Computed values

Calculations on tetragonal HfFeNiSi2 [I-4m2] (uniaxial [001] strain of -1.6%) with r2SCAN+SOC yield a theoretical band-gap energy of 0.0 eV.
Calculations on monoclinic TeO2 [C2] (+3% isotropic strain within the (100) plane) with DFT-r2SCAN yield a lowest ω_opt(Γ) (< 0 if imaginary) of 93.86 cm⁻¹, a mean clamped-ion dielectric constant of 4.439 and a mean long-wavelength refractive index of 2.107. When unstrained TeO2 (P41212) is measured, the refractive index is 2.26 (at 633 nm). When unstrained TeO2 (alpha, tetragonal paratellurite, P41212) is measured, the electronic permittivity is 5.38 (single crystal, along c, 300 K, FT-IR reflectance).